Simulation summary

Stillinger-Weber (force field) gives orthorhombic Zn<sub>2</sub>CdS<sub>3</sub> in Cmc2<sub>1</sub>, #36 a cell volume per atom of 21.4 Å³ per atom.
SevenNet-0 (machine-learned potential) predicts that Pb2HfSnO6 in Pmm2 has a cell volume per atom of 14.4 Å³ per atom.
GFN1-xTB (tight binding) predicts that monoclinic GeSi<sub>2</sub>N<sub>4</sub> in Pm, #6 has a cell volume per atom of 11.8 Å³ per atom.
DFT-PBE gives tetragonal ordered Cs<sub>0.5</sub>Rb<sub>0.5</sub>Cl<sub>0.5</sub>Br<sub>0.5</sub> in P4/mmm, #123 a cell volume per atom of 44.0 Å³ per atom.
Experiment gives AlSb (F-43m) a volume of 28.86 Å³/atom (diffraction). PBE+D4 predicts that AlSb in F-43m has a cell volume per atom of 29.1 Å³ per atom.
DFT-PBEsol gives monoclinic In<sub>3</sub>P<sub>2</sub>As in Pm, #6 a cell volume per atom of 26.3 Å³ per atom.
PET-OMAD-S (machine-learned potential) gives Ba3LaAs2 in Immm a cell volume per atom of 34.1 Å³ per atom.
DFT-PBE gives Sr2Cu3NiAs4 in C222 a cell volume per atom of 19.1 Å³ per atom.